Simulation summary

Compound	Symmetry	Case	Functional	Remark	Result	experiment
Hf1 Ta3	Fm-3m, #225	-	SevenNet-l3i5 (machine-learned potential)	-	C11 180.4 GPa; C12 158.7 GPa; C44 -1.54 GPa	-
NbWGe	P4/nmm	-	PET-OMat-S (machine-learned potential)	-	C11 207.3 GPa; C12 266.7 GPa; C13 117.0 GPa; C33 352.3 GPa; C44 60.36 GPa	-
C2 Nb4 Pb1	R-3m, #166	-	PBEsol	doubtful: the cell is unstable against strain in DFT	C11 280.1 GPa; C12 160.4 GPa; C13 117.5 GPa; C33 264.8 GPa; C44 -123.5 GPa	-
Ba2 I1 K1 O6	R-3, #148	-	PBEsol	-	C11 101.5 GPa; C12 55.26 GPa; C13 48.18 GPa; C33 114.5 GPa; C44 17.51 GPa	-
Ge2SnSiP4	I-4	-	PET-OMAD-S (machine-learned potential)	-	C11 117.4 GPa; C12 73.61 GPa; C13 22.93 GPa; C33 50.92 GPa; C44 16.35 GPa	-
Ir1 Ta1	P4/nmm, #129	-	PET-OMat-S (machine-learned potential)	-	C11 213.5 GPa; C12 260.4 GPa; C13 187.8 GPa; C33 280.1 GPa; C44 83.59 GPa	-
Co1 Mn2 Zn1	F-43m, #216	-	SOGGA	not the ground state	C11 117.1 GPa; C12 116.9 GPa; C44 126.1 GPa; largest atomic spin magnetic moment 3.038 μB	-
Ba1 O3 Pd1	P63/mmc, #194	-	PBEsol	doubtful: the cell is unstable against strain in DFT	C11 144.6 GPa; C12 56.54 GPa; C13 36.92 GPa; C33 210.7 GPa; C44 -17.18 GPa	-
Ag2PbSnO4	P-6m2	-	MACE-MPA-0 (machine-learned potential)	-	C11 70.24 GPa; C12 82.86 GPa; C13 64.13 GPa; C33 123.5 GPa; C44 9.98 GPa	-
Cu4 W1	I4/m, #87	using the WNi4 cell parameters	PET-OMat-S (machine-learned potential)	-	C11 308.6 GPa; C12 214.7 GPa; C13 288.1 GPa; C33 256.1 GPa; C44 97.89 GPa	-
C3 Ti2 W2	R-3m, #166	-	PBEsol	doubtful: the cell is unstable against strain in DFT	C11 468.8 GPa; C12 179.3 GPa; C13 131.1 GPa; C33 360.9 GPa; C44 -44.27 GPa	-
SrZrN2	I-42d	-	PET-MAD-S 1.6 (machine-learned potential)	doubtful: the cell is unstable against strain in DFT	C11 220.5 GPa; C12 63.44 GPa; C13 78.64 GPa; C33 64.17 GPa; C44 47.07 GPa	-
CClN	I4mm	-	r2SCAN+D3(BJ)	-	C11 4.95 GPa; C12 6.56 GPa; C13 0.68 GPa; C33 51.13 GPa; C44 -1.33 GPa	-
Au5 Ta1	P4/mmm, #123	-	EAM (force field)	doubtful: it relaxed to a cell whose proportions differ from the given one's by over 8%	C11 232.3 GPa; C12 99.73 GPa; C13 141.2 GPa; C33 170.9 GPa; C44 34.99 GPa	-
Ir1 O6 Pt1 Sr2	P-3m1, #164	-	MACE-MPA-0 (machine-learned potential)	-	C11 136.3 GPa; C12 59.08 GPa; C13 46.89 GPa; C33 166.3 GPa; C44 -22.10 GPa	-
Ge1 La1 N2 O2 Y1	P3m1, #156	-	PBEsol	doubtful: the cell is unstable against strain in DFT	C11 152.0 GPa; C12 77.48 GPa; C13 76.44 GPa; C33 225.7 GPa; C44 -7.41 GPa	-
As5 Ga1 Sc2 Y2	R-3m, #166	-	PET-OMAD-S (machine-learned potential)	-	C11 116.2 GPa; C12 66.95 GPa; C13 56.90 GPa; C33 123.9 GPa; C44 0.75 GPa	-
Ge1 Se2	I-42d, #122	using the GeS2 cell parameters	PBEsol	-	C11 70.21 GPa; C12 6.73 GPa; C13 44.41 GPa; C33 51.16 GPa; C44 39.57 GPa	-
O3 V1 Y1	Pm-3m, #221	-	r²SCAN	doubtful	C11 189.2 GPa; C12 213.6 GPa; C44 54.26 GPa; largest atomic spin magnetic moment 1.720 μB	O3 V1 Y1 (distorted perovskite, below 71 K, Pnma): ordered moment = 1.6 μB (for V, neutron scattering)
Sc2AlCo3	R-3m	on the lattice of Sc2FeCo3	HSE06	doubtful: the k-mesh, or the interpolation on it, may be too coarse	C11 111.5 GPa; C12 161.5 GPa; C13 117.7 GPa; C33 114.5 GPa; C44 14.76 GPa	-
K3 Mo1 Te4	I-43m, #217	-	MACE-MPA-0 (machine-learned potential)	-	C11 23.11 GPa; C12 4.62 GPa; C44 -0.25 GPa	-
Cu1 N1 Np1 O1	P4/nmm, #129	-	MACE-MPA-0 (machine-learned potential)	-	C11 267.3 GPa; C12 81.32 GPa; C13 119.5 GPa; C33 299.0 GPa; C44 -175.1 GPa	-
Hf1 Ta2 Zn3	P4/mmm, #123	-	r²SCAN	doubtful: the cell is unstable against strain in DFT	C11 117.8 GPa; C12 203.9 GPa; C13 123.5 GPa; C33 224.5 GPa; C44 80.26 GPa	-
CuSnSb	P3m1	-	SevenNet-l3i5 (machine-learned potential)	doubtful: it relaxed to a cell whose proportions differ from the given one's by over 8%	C11 45.97 GPa; C12 31.98 GPa; C13 22.79 GPa; C33 48.73 GPa; C44 -4.04 GPa	-